crystal	symmetry	system	method	remark	result	expt.
InGaO3	Cm	+1% uniaxial strain along [010]	SevenNet-0 (machine-learned potential)	-	mean atomic volume 12.8 Å3/atom	unstrained InGaO3 (P63/mmc): volume = 11.42 Å³/atom (diffraction)
BaSrNb₂O₆	P4/mmm	-	MACE-MPA-0 (machine-learned potential)	-	lowest q = 0 optical phonon frequency ν_opt (minus sign if imaginary) 46.96 1/cm	-
InSb (indium antimonide)	R-3m	at 2 GPa	PET-OMAD-S (machine-learned potential)	-	second-order elastic constant C11 75.59 GPa; second-order elastic constant C12 55.67 GPa; second-order elastic constant C13 46.81 GPa; second-order elastic constant C33 77.53 GPa; second-order elastic constant C44 3.56 GPa	-
MgZn₂S₂Se	P3m1	-	SevenNet-0 (machine-learned potential)	-	mean atomic volume 22.3 Å3/atom	-
RbC₈ (rubidium graphite)	P6/mmm	-	CHGNet 0.3.0 (machine-learned potential)	doubtful: it relaxed to a cell whose proportions differ from the given one's by over 8%	mean atomic volume 15.2 Å3/atom	-
GaAlP₂	P3m1	+3% uniaxial strain along [0001]	MACE-MPA-0 (machine-learned potential)	-	E_strained − E_unstrained 9.512 meV atom⁻¹; stress along the uniaxial loading direction (positive for tension) 4.792 GPa	-
C49 hafnium digermanide	-	+0.5% biaxial strain in the (001) plane	PBEsol	-	calculated energy gap 0.00 eV	unstrained HfGe2 (Cmcm): band gap = 0 eV (a metal, no gap)
Ba3ZrRu2O9	P63/mmc	-	PBEsol	-	calculated energy gap 0.00 eV	-
AgNa₃O₂	R-3m	-	PBEsol	-	mean atomic volume 19.6 Å3/atom	AgNa3O2 (Ibam): volume = 14.74 Å³/atom (diffraction)
WMoO6	P4cc	+1% biaxial strain in the (001) plane, other dimensions held	PBE	-	calculated energy gap 0.55 eV	-
ZrTa₅C₆	P2/m	-	PBEsol	-	shortest Ta nearest-neighbour distance 2.207 Å; longest Ta bond length in the first coordination shell 2.243 Å	-
Cs2ZnS2	Ibam	+3% biaxial strain in the (001) plane	LDA	-	unit-cell parameter a 7.203 Å; lattice parameter b 13.92 Å; unit-cell edge length c 6.144 Å; density 4.261 g cm⁻³; mean NN distance 2.754 Å; shortest Cs nearest-neighbour distance 3.362 Å	-
Sc₂RuAlO₆	P4/mmm	-	SevenNet-l3i5 (machine-learned potential)	without LO-TO splitting	highest Γ-point phonon frequency 956 1/cm	-
In2GaSbAs2	Cm	-	PBEsol	-	density 5.593 g cm⁻³; mean NN distance 2.559 Å; unit-cell parameter a 14.28 Å; lattice parameter b 4.299 Å; unit-cell edge length c 6.092 Å; angle β between the conventional lattice vectors a and c 115.0 deg	-
TiHfCN	P4/mmm	+2.25% biaxial strain in the (001) plane, other dimensions held	PBEsol	-	DOS within ~0.2 eV of EF 0.307 states/eV per atom; average vF 6.473 10⁵ m/s	-
Li₂TaNbO₆	R3	+1% biaxial strain in the (0001) plane	PET-MAD-S 1.6 (machine-learned potential)	-	E_strained − E_unstrained 2.206 meV atom⁻¹; average in-plane normal stress (+ tensile, − compressive) 3.194 GPa	-
SnSi₂O₆	C222	-	r²SCAN	doubtful: it includes the strain energy of another functional's geometry	ΔEf -2.49 eV per atom	-
triclinic Mn₄Al₁₁	-	+1.2% biaxial strain in the (100) plane	LDA	-	net magnetic moment μ 0.07 Bohr magnetons per atom	-
Al₂AsSb	R3m	+2% biaxial strain in the (11-20) plane	PET-OMAD-S (machine-learned potential)	without LO-TO splitting	highest Γ-point phonon frequency 333 1/cm	-
Os (osmium)	P6₃/mmc	-	LDA	-	DOS within ~0.2 eV of EF 0.576 states/eV per atom; average vF 8.174 10⁵ m/s	-
KV4O8	Cm	-	PBE+U	-	net magnetic moment μ 0.39 Bohr magnetons per atom	-
Sn₂SiGeO₈	Pmmn	-	r²SCAN	-	directional harmonic mean hole mass ⟨1/mh*⟩⁻¹ 1.427 mₑ; ΔE relative to the Imm2 configuration -3.241 meV atom⁻¹	-
h-BN	P63/mmc	+1.5% biaxial strain in the (0001) plane, other dimensions held	LDA	-	E_strained − E_unstrained 13.21 meV atom⁻¹; average in-plane normal stress (+ tensile, − compressive) 16.03 GPa	-
hcp silver	-	-	PBEsol	-	mean atomic volume 16.7 Å3/atom	volume = 17.81 Å³/atom (diffraction)
AlWN₂	P6₃/mmc	-	PBEsol	-	density 10.68 g cm⁻³; mean NN distance 2.066 Å; unit-cell parameter a 2.826 Å; unit-cell edge length c 10.75 Å; mean bond length between the Al site and its 6 nearest neighbours 2.014 Å	-
NaAlNBr	R3m	at 1 GPa	PBEsol	-	unit-cell parameter a 3.813 Å; unit-cell edge length c 21.02 Å; density 2.708 g cm⁻³; mean NN distance 2.094 Å; shortest N nearest-neighbour distance 1.691 Å; longest N bond length in the first coordination shell 1.691 Å	-
Au₂PdAg	F-43m	-	PET-OMat-S (machine-learned potential)	doubtful: the cell is unstable against strain in DFT	second-order elastic constant C11 114.8 GPa; second-order elastic constant C12 132.9 GPa; second-order elastic constant C44 68.75 GPa	-
K2SiF6	Fm-3m	+0.5% biaxial strain in the (111) plane	LDA	-	mean atomic volume 13.2 Å3/atom	unstrained K2SiF6 (Fm-3m): volume = 14.99 Å³/atom (diffraction)
Rb2SnI6	Fm-3m	-	HSE06	-	calculated smallest valence-to-conduction band gap at the same k-point 0.915 eV	-
SiGe	P-3m1	-	LDA	-	ΔEf 0.03 eV per atom	-
Ga₂InAsSb₂	I-4m2	+3% shear strain between [001] and [110]	PBEsol	-	mean NN distance 2.820 Å; shortest Sb nearest-neighbour distance 2.849 Å; longest Sb bond length in the first coordination shell 3.043 Å	-
Sr₂CP₂Cl₂	C2/m	-3% biaxial strain in the (001) plane, other dimensions held	PBE0@PBE	-	calculated smallest valence-to-conduction band gap at the same k-point 2.983 eV	-